monoclinic Ca2Fe5O10 (No. 12); r2SCAN+U+rVV10; mean atomic volume: 12.3 Å^3/atom
vacancy-ordered double perovskite cesium tin(IV) chloride; r2SCAN+rVV10; mean atomic volume: 30.2 Å^3/atom [experiment: volume = 30.97 Å³/atom (diffraction)]
orthorhombic Rb2NaNiO3 (No. 38); r²SCAN; mean atomic volume: 18.1 Å^3/atom
tetragonal Bi4Au2O9 (No. 114); r2SCAN+rVV10; mean atomic volume: 15.0 Å^3/atom [experiment: Bi4Au2O9 (Pbca): volume = 15.05 Å³/atom (diffraction)]